[GGA-PBEsol] Ni₃Sn in No. 59: atomic volume = 12.4 Å³ per atom [experiment: Ni3Sn (Fm-3m): volume = 13.37 Å³/atom (diffraction)]
[GGA-PBEsol] Ru₄IrCu₃Al₆ in No. 38, (001) plane strained biaxially by +0.5%: atomic volume = 13.1 Å³ per atom